Computed values

compound & space group & system & method & remark & result & experiment \\
\hline
tetragonal Na$_{2}$Mg$_{5}$Sn$_{3}$ & I4/mmm & - & GGA-PBEsol & - & formation energy -0.2 eV per atom & - \\
tetragonal CsLaNb$_{2}$O$_{7}$ & P4/mmm & uniaxial strain ε = +2% along [100] & PET-MAD-S 1.6 (machine-learned potential) & - & volume 16 Å³ per atom & unstrained CsLaNb2O7 (P4/mmm): volume = 15.49 Å³/atom (296 K, diffraction) \\
CaCoSi$_{2}$O$_{6}$ pyroxene & - & spin polarization neglected & r²SCAN & - & lattice constant a 9.731 Å; lattice constant b 8.871 Å; lattice constant c 5.217 Å; density 3.869 g/cm³; mean distance to the nearest neighbour 1.726 Å & CaCoSi2O6 (C2/c): a = 9.806, b = 8.952, c = 5.245 Å (powder X-ray diffraction, on the paper's own axes) \\
tetragonal MnFeNi$_{6}$ & P4/mmm & - & GGA-PBE & - & formation energy -0.1 eV per atom & - \\
tetragonal Tl$_{4}$PbTe$_{3}$ & I4/mcm & (001) biaxial strain, ε = +2.25% & PBE0 & - & calculated band gap 1.4 eV & unstrained Tl4PbTe3 (tetragonal, I4/mcm): band gap = 0.19 eV (single crystal, ellipsometry / UV-vis diffuse reflectance) \\
rhombohedral Li$_{2}$SnTeO$_{6}$ & R3 & - & GGA-PBE & - & shear modulus (Hill average) 87.02 GPa; Young's modulus (Hill average) 211.9 GPa; elastic constant C11 227.9 GPa; elastic constant C12 53.74 GPa; elastic constant C13 81.04 GPa & - \\
orthorhombic Ti$_{2}$W$_{5}$ & Fmmm & uniaxial strain ε = +0.75% along [001] & GGA-PBEsol & - & lattice constant a 3.138 Å; lattice constant b 4.475 Å; lattice constant c 31.36 Å; density 15.31 g/cm³; mean distance to the nearest neighbour 2.726 Å; shortest distance from W to its first shell of neighbours 2.725 Å & - \\
calcite-type FeBO$_{3}$ & - & - & GGA-PBEsol & not the ground state & net magnetic moment 0.9 μB per atom & - \\
Y2Sc3N5 & C2/m & +1.5% biaxial strain in the (001) plane & PET-MAD-S 1.6 (machine-learned potential) & - & energy relative to the unstrained cell 6.741 meV/atom; mean in-plane stress, positive in tension 5.493 GPa & - \\
tetragonal Cd$_{2}$ZnS$_{2}$Se & I$\bar{4}$m2 & (001) biaxial strain, ε = +1% & GGA-PBEsol & - & lattice constant a 4.091 Å; lattice constant c 17.20 Å; density 4.998 g/cm³; mean distance to the nearest neighbour 2.462 Å; shortest distance from Zn to its first shell of neighbours 2.368 Å; longest distance from Zn to its first shell of neighbours 2.368 Å & - \\
α-W$_{2}$C & P$\bar{3}$m1 & (0001) plane strained biaxially by +1.6%, remaining dimensions unchanged & MACE-MPA-0 (machine-learned potential) & without LO-TO splitting & highest zone-center phonon frequency 454 cm⁻¹ & - \\
orthorhombic MnCoPtNi & Pmm2 & (100) biaxial strain, ε = +0.5% & GGA-PBEsol & - & volume 12 Å³ per atom & - \\